With r2SCAN+rVV10, we obtain for Rb₂NaScSb₂ (Ibam) an avg. Bader vol. (Rb) of 33.1 Å3, an avg. Bader vol. (Na) of 10.8 Å3, an avg. Bader vol. (Sc) of 14.1 Å3 and an avg. Bader vol. (Sb) of 62.9 Å3.
Calculations on Y₅AuSe₄ (I4/m) with r2SCAN yield a modulus of rigidity (G) of 43.3 GPa, a Young's modulus E of 109 GPa, a Poisson ratio of 0.26, a D_calc of 6.48 g/cm³, a modulus of hydrostatic compression of 75.0 GPa and a universal anisotropy index A^U of 1.0.
With r2SCAN, we obtain for Ag₃In(IO₃)₆ (P1̄) a cell volume per atom of 15.7 A^3/atom. Experiment gives Ag3In(IO3)6 (P-1) a volume of 15.72 Å³/atom (296 K, diffraction).
Calculations on Ba₂AuN (R3̄m) with r2SCAN+rVV10 shifted to the HSE06 gap yield a long-wavelength index of refraction of 3.24, an ε∞ of 10.5, a n at 589 nm of 3.89, a Δn(λ → ∞) of 0.023, a Δn(589 nm) of 0.597 and a direct absorption edge (α = 1 μm⁻¹) of 1.12 eV.